Computed values

Task: estimate the DFT-r2SCAN result for PbAu2Pa [#225].
Answer: V/N 22.9 Å³ per atom

Q: What does r2SCAN+rVV10 give for LaSbSe [#129]?
A: The V/N is 27.9 Å³ per atom.

Task: estimate the DFT-PBE result for RuLu2 [#140].
Answer: V/N 22.8 Å³ per atom

Task: estimate the DFT-r2SCAN result for Fe2MnCoN4 [#121].
Answer: V/N 10.6 Å³ per atom

Task: estimate the DFT-r2SCAN result for Cu2ThP2 [#129].
Answer: V/N 16.4 Å³ per atom
Experiment gives Cu2ThP2 (P-3m1) a volume of 18.18 Å³/atom (diffraction).

Task: estimate the r2SCAN+rVV10 result for Ga3ScP4 [#121].
Answer: V/N 21.6 Å³ per atom

Q: What does DFT-r2SCAN give for Y2B2Br [#187]?
A: The V/N is 16.7 Å³ per atom.

Q: What does DFT-r2SCAN give for Pd2NiAs2 [#72] (non-spin-polarized)?
A: The V/N is 15.3 Å³ per atom.

Q: What does DFT-r2SCAN give for NiLaGe [#187]?
A: The V/N is 21.3 Å³ per atom.

Q: What does DFT-r2SCAN give for OsLaGe [#129]?
A: The V/N is 22.3 Å³ per atom.

Task: estimate the DFT-r2SCAN result for Ta3Ba4O8N2 [#139].
Answer: V/N 15.0 Å³ per atom

Task: estimate the r2SCAN+rVV10 result for NiCaN [#131].
Answer: V/N 14.4 Å³ per atom
As measured, it has a volume of 14.98 Å³/atom (diffraction).

Task: estimate the HSE06+D3 result for In2ZnTe2O10 [#60].
Answer: V/N 11.4 Å³ per atom

Task: estimate the r2SCAN+rVV10 result for LaCd3P3 [P63/mmc].
Answer: V/N 24.1 Å³ per atom

Task: estimate the r2SCAN+rVV10 result for Tl3SbO3 [#198].
Answer: V/N 22.2 Å³ per atom

Task: estimate the DFT-r2SCAN result for MgNi3C [Pm-3m].
Answer: V/N 10.8 Å³ per atom

Task: estimate the DFT-r2SCAN result for ReSi2 [P4/mmm].
Answer: V/N 15.1 Å³ per atom
When ReSi2 (I4/mmm) is measured, the volume is 12.58 Å³/atom (diffraction).

Task: estimate the r2SCAN+rVV10 result for ReYB2 [#62].
Answer: V/N 12.6 Å³ per atom

Task: estimate the DFT (LDA) result for InScBa2O5 [#46].
Answer: V/N 15.7 Å³ per atom

Task: estimate the DFT-r2SCAN result for LuNiB4 [Cmmm].
Answer: V/N 9.2 Å³ per atom

Task: estimate the vdW-DF3-opt2 result for Th3N2S2F2 [#107].
Answer: V/N 17.7 Å³ per atom

Q: What does DFT-r2SCAN give for Sc3Pd [Pnma]?
A: The V/N is 21.8 Å³ per atom.

Task: estimate the DFT-r2SCAN result for RhBO3 [#167].
Answer: V/N 9.0 Å³ per atom

Task: estimate the DFT-PBE result for Ba2As [#164].
Answer: V/N 53.3 Å³ per atom
Experimentally, Ba2As (I4/mmm) has a volume of 38.07 Å³/atom (diffraction).